Calculated properties

| crystal | space group | theory | remark | highest zone-center phonon [cm⁻¹] | observed |
|---|---|---|---|---|---|
| magnesium cadmium zinc telluride (MgCdZnTe3) | P3m1, #156 | DFT (PBE) | without LO-TO splitting | 256 | - |
| tantalum manganese silicide (TaMnSi4) | C2/m, #12 | PET-OMat-S (machine-learned potential) | without LO-TO splitting | 428 | - |
| perovskite magnesium metagermanate | Pnma, #62 | SevenNet-0 (machine-learned potential) | without LO-TO splitting | 722 | MgGeO3 (R-3): highest zone-centre phonon 719 cm⁻¹ (powder, 293 K, Raman spectroscopy) |
| Nb2Cr2CN | P4mm | DFT (PBEsol) | without LO-TO splitting | 645 | - |
| zirconium vanadium cobalt hydride (Zr2VCoH6) | Amm2, #38 | MACE-MPA-0 (machine-learned potential) | without LO-TO splitting | 1714 | - |
| Ti2VC2N | I4mm | PET-MAD-S 1.6 (machine-learned potential) | without LO-TO splitting | 655 | - |
| InGaNSb | R3m, #160 | PET-OMat-S (machine-learned potential) | without LO-TO splitting | 506 | - |
| palladium nickel silicide (PdNiSi2) | Pmn2_1, #31 | DFT (PBEsol) | without LO-TO splitting | 435 | - |
| K2Sn2CTe | P3m1 | PET-OMat-S (machine-learned potential) | without LO-TO splitting | 361 | - |
| tantalum niobium nitride (TaNbN2) | P-6m2, #187 | PET-OMat-S (machine-learned potential) | without LO-TO splitting | 635 | - |
| AgGaO2 (silver gallate) | P3m1, #156 | DFT (PBE) | without LO-TO splitting | 701 | AgGaO2 (3-layer polytype, R-3m): highest zone-centre phonon 674 cm⁻¹ (powder, Raman) |
| PbCdTe2 | R3m | PET-OMat-S+D3(BJ) (machine-learned potential) | without LO-TO splitting | 166 | - |
| intermetallic PtAgCu3 | R3m, #160 | DFT (PBE) | without LO-TO splitting | 238 | - |
| In2SeS | P-3m1 | PBE+D3(BJ) | without LO-TO splitting | 273 | - |
| intermetallic AuCu2Al | Pmmm, #47 | DFT (PBEsol) | without LO-TO splitting | 285 | - |
| Ni2GeSi | Pmc21 | PET-OMat-S (machine-learned potential) | without LO-TO splitting | 363 | - |